{"compound": "Sr2CdSi", "space_group": "Amm2", "system": "on the lattice of Sr2InSi", "method": "HSEsol", "density of states N(E) averaged over approximately EF ± 0.2 eV [states/eV per atom]": 0.479, "average vF [10⁵ m/s]": 2.894}
{"compound": "Zr4RhIn", "space_group": "P4/mmm, no. 123", "method": "LDA", "density of states N(E) averaged over approximately EF ± 0.2 eV [states/eV per atom]": 0.779}
{"compound": "Fe3Ge", "space_group": "Fm-3m, no. 225", "system": "+3% biaxial strain in the (110) plane, other dimensions held", "lab value": "unstrained Fe3Ge (Pm-3m): ordered moment 2.2 μB (for Fe, by magnetisation measurements)", "method": "LDA", "density of states N(E) averaged over approximately EF ± 0.2 eV [states/eV per atom]": 0.955, "average vF [10⁵ m/s]": 2.701, "spin polarization near EF [%]": -22.81, "maximum local spin moment [μ_B]": 2.536}
{"compound": "fcc Pt", "system": "+2.25% biaxial strain in the (111) plane, other dimensions held", "lab value": "unstrained Pt (Fm-3m): plasma energy 5.15 eV (Drude fit by eye to infrared optical constants), plasma energy 6.6 eV (300 K, infrared Drude fit), plasma energy 5.1 eV", "method": "r²SCAN+SOC", "density of states N(E) averaged over approximately EF ± 0.2 eV [states/eV per atom]": 1.653, "average vF [10⁵ m/s]": 3.879, "direction-averaged Drude plasma frequency [eV]": 7.154, "intraband plasma energy for polarisation parallel to the basal plane [eV]": 7.005, "c-axis unscreened plasma energy [eV]": 7.444, "directionally averaged resistivity–mean free path product [10⁻¹⁶ Ω m²]": 4.649}
{"compound": "Ag2In", "space_group": "Fd-3m, no. 227", "method": "PBEsol+SOC", "density of states N(E) averaged over approximately EF ± 0.2 eV [states/eV per atom]": 0.351}
{"compound": "Zn5Si", "space_group": "P-62m, no. 189", "system": "on the lattice of Cu5Si", "method": "HSE06", "remark": "doubtful", "density of states N(E) averaged over approximately EF ± 0.2 eV [states/eV per atom]": 0.320}
{"compound": "IrGe", "space_group": "Pnma", "system": "on the lattice of IrSi", "method": "r²SCAN", "density of states N(E) averaged over approximately EF ± 0.2 eV [states/eV per atom]": 0.414}
{"compound": "SnGe3", "space_group": "R3m, no. 160", "method": "rMS-RPBEl", "density of states N(E) averaged over approximately EF ± 0.2 eV [states/eV per atom]": 0.046}
{"compound": "TaNb2MoCo2", "space_group": "Fmm2", "method": "GAM", "density of states N(E) averaged over approximately EF ± 0.2 eV [states/eV per atom]": 0.972}
{"compound": "InB4P4Sb", "space_group": "Imm2, no. 44", "method": "SCAN", "density of states N(E) averaged over approximately EF ± 0.2 eV [states/eV per atom]": 0.058}
{"compound": "Ba2Cd2P2O", "space_group": "I4/mmm, no. 139", "system": "on the lattice of Ba2Sr2P2O", "method": "WC", "density of states N(E) averaged over approximately EF ± 0.2 eV [states/eV per atom]": 0.277}
{"compound": "TaMoRu4Rh2", "space_group": "P4/mmm, no. 123", "method": "LAK", "density of states N(E) averaged over approximately EF ± 0.2 eV [states/eV per atom]": 0.823}
{"compound": "BaAuAl2Ge", "space_group": "I4mm, no. 107", "method": "LDA", "density of states N(E) averaged over approximately EF ± 0.2 eV [states/eV per atom]": 0.306}
{"compound": "MgYAu2Cd2", "space_group": "P-3m1, no. 164", "system": "+1.5% biaxial strain in the (0001) plane, other dimensions held", "method": "r²SCAN+rVV10", "density of states N(E) averaged over approximately EF ± 0.2 eV [states/eV per atom]": 0.452, "E_strained − E_unstrained [meV atom⁻¹]": 6.999, "direction-averaged in-plane stress σip (positive for tension) [GPa]": 3.435}
{"compound": "ScTa5", "space_group": "Cmmm", "method": "OFR2", "density of states N(E) averaged over approximately EF ± 0.2 eV [states/eV per atom]": 1.458}
{"compound": "Er2SbO2", "space_group": "I4/mmm", "system": "on the lattice of La2SbO2", "method": "PBEsol", "density of states N(E) averaged over approximately EF ± 0.2 eV [states/eV per atom]": 2.654, "spin polarization near EF [%]": -92.06, "maximum local spin moment [μ_B]": 2.695}
{"compound": "YCo2Ge2", "space_group": "I4/mmm, no. 139", "method": "LDA", "density of states N(E) averaged over approximately EF ± 0.2 eV [states/eV per atom]": 0.655}
{"compound": "MgMoCu2", "space_group": "P4/mmm", "method": "PBEsol", "density of states N(E) averaged over approximately EF ± 0.2 eV [states/eV per atom]": 0.471, "average vF [10⁵ m/s]": 5.406, "GH [GPa]": 60.92, "Hill-averaged Young's modulus [GPa]": 158.5, "elastic modulus C11 [GPa]": 205.2, "elastic modulus C12 [GPa]": 88.40}
{"compound": "PtGe2", "space_group": "Fm-3m", "system": "on the lattice of PtSn2", "method": "HSE06", "density of states N(E) averaged over approximately EF ± 0.2 eV [states/eV per atom]": 0.404}
{"compound": "LaScPt2Zn", "space_group": "I-4m2", "method": "HSE06", "density of states N(E) averaged over approximately EF ± 0.2 eV [states/eV per atom]": 0.517}
{"compound": "Ge7C", "space_group": "Amm2", "system": "-1.6% biaxial strain in the (001) plane", "method": "GFN1-xTB (tight binding)", "density of states N(E) averaged over approximately EF ± 0.2 eV [states/eV per atom]": 0.145, "E_strained − E_unstrained [meV atom⁻¹]": 4.049, "direction-averaged in-plane stress σip (positive for tension) [GPa]": -1.946}
{"compound": "Ta2WZrC4", "space_group": "Cmmm, no. 65", "system": "on the lattice of Ta2WTiC4", "method": "OFR2", "density of states N(E) averaged over approximately EF ± 0.2 eV [states/eV per atom]": 0.283}
{"compound": "La2PdAgGe2", "space_group": "P-6m2, no. 187", "method": "MS-B86bl", "density of states N(E) averaged over approximately EF ± 0.2 eV [states/eV per atom]": 0.591}
{"compound": "Au2In", "space_group": "I4/mmm, no. 139", "method": "PBEsol", "density of states N(E) averaged over approximately EF ± 0.2 eV [states/eV per atom]": 0.325, "average vF [10⁵ m/s]": 11.05, "GH [GPa]": 18.97, "Hill-averaged Young's modulus [GPa]": 53.92, "elastic modulus C11 [GPa]": 115.1, "elastic modulus C12 [GPa]": 99.17}
{"compound": "Ba3Ca", "space_group": "P-6m2, no. 187", "method": "HISS", "density of states N(E) averaged over approximately EF ± 0.2 eV [states/eV per atom]": 1.220}
{"compound": "VRu3", "space_group": "Pmm2, no. 25", "method": "LDA", "density of states N(E) averaged over approximately EF ± 0.2 eV [states/eV per atom]": 1.008, "average vF [10⁵ m/s]": 3.250}
{"compound": "Nb6PtSn", "space_group": "Pm-3, no. 200", "method": "HSEsol", "density of states N(E) averaged over approximately EF ± 0.2 eV [states/eV per atom]": 1.108}
{"compound": "PdAg4Sn", "space_group": "C2/m, no. 12", "method": "BEEF-vdW", "density of states N(E) averaged over approximately EF ± 0.2 eV [states/eV per atom]": 0.315}
{"compound": "La3CoSn", "space_group": "Pm-3m, no. 221", "system": "-1.6% biaxial strain in the (111) plane", "method": "r²SCAN", "density of states N(E) averaged over approximately EF ± 0.2 eV [states/eV per atom]": 0.666, "E_strained − E_unstrained [meV atom⁻¹]": 5.525, "direction-averaged in-plane stress σip (positive for tension) [GPa]": -1.905}
{"compound": "B2 MnPd", "space_group": "Pm-3m, no. 221", "system": "-2% biaxial strain in the (110) plane", "lab value": "unstrained MnPd (P4/mmm): ordered moment 4.4 μB (for Mn, neutron diffraction)", "method": "HISS", "remark": "not the ground state", "density of states N(E) averaged over approximately EF ± 0.2 eV [states/eV per atom]": 0.294, "spin polarization near EF [%]": -10.72, "maximum local spin moment [μ_B]": 4.524, "direction-averaged in-plane stress σip (positive for tension) [GPa]": -3.820}
{"compound": "SnCuP", "space_group": "P-62m, no. 189", "method": "WC", "density of states N(E) averaged over approximately EF ± 0.2 eV [states/eV per atom]": 0.204}
{"compound": "Ag2ScGe", "space_group": "P4/mmm", "method": "rVV10", "density of states N(E) averaged over approximately EF ± 0.2 eV [states/eV per atom]": 0.621}